Simulation summary

Formula	Symmetry	Case	Theory	Remark	Result	experiment
MgAg3	-	(100) thin film, ~8 Å thick, outermost Mg replaced by Cd	DFT (PBEsol)	doubtful	mean density of states in a window of roughly ±0.2 eV centred on EF 0.320 states/eV per atom	-
rhombohedral boron subphosphide (B6P)	R-3m, No. 166	(10-11) slab, film thickness 9.5 Å	DFT (PBE)	-	computed Eg (direct) 0.304 eV	-
(11-20) trigonal TaNbC surface	P3m1, No. 156	film thickness 7.8 Å	DFT (PBE)	doubtful: it includes the strain energy of another functional's geometry	specific surface energy 3.2 J m⁻²	-
ZnTe	F-43m	(110) surface, 15.0 Å film	PET-OMAD-S (machine-learned potential)	-	specific surface energy 0.3 J m⁻²	surface energy = 0.56 J/m² ((110) face, fracture energy, fracture experiments)
Ga3Al2As2Sb3	Cm	-	MACE-MPA-0 (machine-learned potential)	-	Hill-averaged shear modulus GH 27.45 GPa; Young's modulus (Voigt–Reuss–Hill average) 70.28 GPa	-
PbI2	P42/mnm	(001) surface, 11.8 Å film	DFT (PBEsol)	-	computed Eg (direct) 1.949 eV	bulk PbI2 (P-3m1): band gap = 2.4 eV (approximate)
osbornite (titanium nitride)	-	(110) slab, film thickness 6.0 Å	DFT (PBEsol)	-	work function φ 3.4 eV	TiN (Fm-3m): work function = 3.75 eV
Ag2CdO4	I41/amd	neutral H interstitial, 28-atom cell	DFT (PBE)	doubtful: the moment doesn't fit the electron count, so bands are partly filled on this k-mesh	net spin magnetisation per cell 0.555 μB; largest on-site spin moment 0.074 μB	-
WC-type TaC	P-6m2	(11-20) surface, 7.6 Å film	DFT (PBEsol)	doubtful	mean density of states in a window of roughly ±0.2 eV centred on EF 0.332 states/eV per atom	-
triclinic SnSi2S3O3	P1, No. 1	-	DFT (PBEsol)	-	density ρ 3.127 g cm⁻³; average nearest-neighbor distance 1.831 Å; lattice parameter a 5.415 Å; unit-cell parameter b 5.703 Å; lattice parameter c 6.188 Å; mean shortest distance from O to any other atom 1.626 Å	-
rhombohedral calcium chloride (CaCl2)	R-3m, No. 166	two-dimensional crystal, layer count 2	HSE06@PBE	-	VBM depth below vacuum 9.0 eV	-
4H-tin disulfide	-	two-dimensional crystal, layer count 3	RPBE+D3	-	conduction band minimum below the vacuum level 5.2 eV	SnS2 (P-3m1): electron affinity = 4.24 eV
rhombohedral MgSnAs2	R3m, No. 160	-	LDA+SOC	-	mean density of states in a window of roughly ±0.4 eV centred on EF 0.142 states/eV per atom	-
zinc-blende InSb	F-43m	(110) surface, 14.1 Å film	r2SCAN meta-GGA	-	conduction band minimum below the vacuum level 4.1 eV	electron affinity = 4.59 eV (single crystal, (110) face, photoelectric threshold minus gap)
trigonal HfZr2CN2	P3m1, No. 156	H substitutional on N (next to 3 Hf and 3 Zr), substitution level 1/8	AM05	doubtful: it includes the strain energy of another functional's geometry	ΔE_sub 3.0 eV	-
InGa2As3	Cm	S substituting for As (next to 4 Ga), under +0.8% of biaxial strain in the (10-10) plane ({211} on the underlying cubic axes), 1 in 12	DFT (PBEsol)	doubtful	ΔE_sub 0.0 eV	-
(110) bcc indium surface	-	film thickness 15.7 Å	DFT-LDA	-	specific surface energy 0.5 J m⁻²	In (I4/mmm): mean surface energy = 0.63 J/m² (generally measured just below melting point)
hcp copper	-	-	DFT (PBEsol)	-	lattice parameter a 2.514 Å; lattice parameter c 4.150 Å; density ρ 9.292 g cm⁻³; average nearest-neighbor distance 2.514 Å; smallest interatomic separation 2.514 Å	Cu (cubic, Fm-3m): density = 8.93 g/cm³ (298 K)
(001) C11b tungsten disilicide surface	-	film thickness 3.9 Å	DFT (PBEsol)	-	work function φ 4.5 eV	WSi2 (I4/mmm): work function = 4.7 eV (approximate mid-value of reported values)
layered α-lithium aluminate	-	-	DFT (PBE)	-	atomic volume 8 Å³/atom	LiAlO2 (P41212): volume = 10.52 Å³/atom (diffraction)
monoclinic TaW	P2/m, No. 10	-	EAM (force field)	-	atomic volume 17 Å³/atom	-
monoclinic La3Y3Nb2O14	Pm, No. 6	-	r2SCAN meta-GGA	-	average distance between Nb and its 6 nearest neighbours 1.989 Å	-
SnSi3Ge4	P3m1	neutral Ge vacancy (next to 1 Ge and 3 Sn), 32-atom cell, from the pure elements	DFT (PBEsol)	-	E_form 0.8 eV	-
trigonal platinum disulfide (PtS2)	P-3m1, No. 164	two-dimensional crystal, layer count 3	HSE03	-	computed band gap 1.0 eV	PtS2 (1T layered, P-3m1): band gap = 1.03 eV (few layers, film, 3.8 nm, 77 K, STS)
Ga3PO7	R3m	-	HSE06@PBE	-	computed maximum gap around the Fermi energy 5.301 eV; computed occupied-unoccupied gap 5.301 eV	-
(11-20) trigonal RbTlSnF6 surface	P3m1, No. 156	film thickness 12.4 Å	r2SCAN meta-GGA	-	specific surface energy 0.3 J m⁻²	-
YScIn2N4	Cm	-	DFT (PBE)	-	Hill-averaged shear modulus GH 95.88 GPa; Young's modulus (Voigt–Reuss–Hill average) 240.7 GPa; Poisson's ratio (Voigt–Reuss–Hill average) 0.255	-
Hf2CN	P-3m1	(10-10) surface, 10.9 Å film	r2SCAN meta-GGA	-	work function φ 3.5 eV	-
CuAg3	Pm-3m	-	DFT-LDA	-	mean density of states in a window of roughly ±0.4 eV centred on EF 0.283 states/eV per atom; alloy formation energy referenced to the Fm-3m phases of silver and copper 73.10 meV/atom	-
rhombohedral BiSbSe3	R3m, No. 160	two-dimensional crystal, layer count 2	PBE+D3(BJ)	doubtful	VBM depth below vacuum 5.4 eV	-
tetragonal CoNiSn4	P4/mmm, No. 123	Fe substitutional on Ni, substitution level 1/4	DFT (PBE)	-	ΔE_sub 1.1 eV	-
monoclinic HZO (HfZrO4)	P21, No. 4	(001) slab, film thickness 10.6 Å	DFT (PBEsol)	-	VBM depth below vacuum 4.1 eV	-